Computed values

mBEEF gives GaCo2Fe in Fm-3m, no. 225 (+0.8% biaxial strain parallel to (001)) a volume of 11 A^3/atom. In experiments on unstrained GaCo2Fe (Fm-3m), the volume is 11.80 Å³/atom (diffraction). r2SCAN+D3(BJ) predicts that C28H16N2 in C2/c, no. 15 (external pressure of 1.5 GPa) has a volume of 9 A^3/atom. When C28H16N2 (C2/c) at ambient pressure is measured, the volume is 10.38 Å³/atom (190 K, diffraction). r2SCAN gives NiPdGe2 in P2_1/m, no. 11 (-1.2% uniaxial deformation along [001]) a volume of 15 A^3/atom. r2SCAN+D3(BJ) predicts that C6Cl8O4 in P-1, no. 2 has a volume of 19 A^3/atom. rVV10 gives GeF4 in C2/c (remark: doubtful: two programs disagree under rVV10) a volume of 14 A^3/atom. In the lab, GeF4 (I-43m) shows a volume of 16.50 Å³/atom (diffraction). HSE06 gives Ga4PAsSb2 in Amm2 (at 1 GPa) a volume of 25 A^3/atom. PBEsol predicts that CuNa5N2 in I4/mmm, no. 139 (+1% uniaxial deformation along [001]) has a volume of 23 A^3/atom. MACE-MPA-0 (machine-learned potential) predicts that Hg2Zn3S3Te2 in R3m has a volume of 27 A^3/atom. PBEsol predicts that ordered Y3Sc0.5In0.5N4 in P2/m, no. 10 (+1.6% uniaxial deformation along [100]) has a volume of 14 A^3/atom. CHGNet 0.3.0 (machine-learned potential) predicts that V4BaO9 in Pmmn, no. 59 has a volume of 13 A^3/atom. Experimentally, V4BaO9 (P2/c) has a volume of 11.75 Å³/atom (293 K, diffraction). r2SCAN gives RuCo3Rh8Mo4 in Cm, no. 8 a volume of 14 A^3/atom. r2SCAN gives La2Pt2CuAuZn4 in P-4m2 (+0.75% uniaxial strain along [110]) a volume of 19 A^3/atom. r2SCAN+rVV10 predicts that GeBi2Te4 in R-3m, no. 166 (R-3m atomic arrangement with 40% mixed pairs) has a volume of 33 A^3/atom. Measurements on GeBi2Te4 (R-3m) find a volume of 29.61 Å³/atom (diffraction). LDA gives MnCoNbSi2 in I-4m2 (remark: not the ground state; doubtful) a volume of 13 A^3/atom. PBEsol gives Co3Mn2Si in P6_3/mmc, no. 194 a volume of 11 A^3/atom. PBEsol predicts that CdSc2SiO6 in R3 has a volume of 11 A^3/atom. PET-OMat-S (machine-learned potential) gives SnCdPb2Te4 in Cmmm, no. 65 a volume of 33 A^3/atom. PBEsol gives CrV8 in I4/mmm, no. 139 a volume of 13 A^3/atom. PBEsol predicts that CdAu2SiSe4 in I-42m, no. 121 has a volume of 25 A^3/atom. GFN1-xTB (tight binding) predicts that Ti2Se3 in R-3m, no. 166 (-1% uniaxial deformation along [11-20]) has a volume of 20 A^3/atom. rVV10 predicts that CHI3 in P6_3, no. 173 (external pressure of 3 GPa) has a volume of 25 A^3/atom. SevenNet-0 (machine-learned potential) predicts that SnTa2Se4 in Imm2, no. 44 (+3.6% biaxial strain parallel to (100)) has a volume of 26 A^3/atom. PET-OMat-S (machine-learned potential) predicts that B20 PtAl in P213 has a volume of 15 A^3/atom. AM05 gives Sr4Sb2S in I4/mmm, no. 139 a volume of 36 A^3/atom.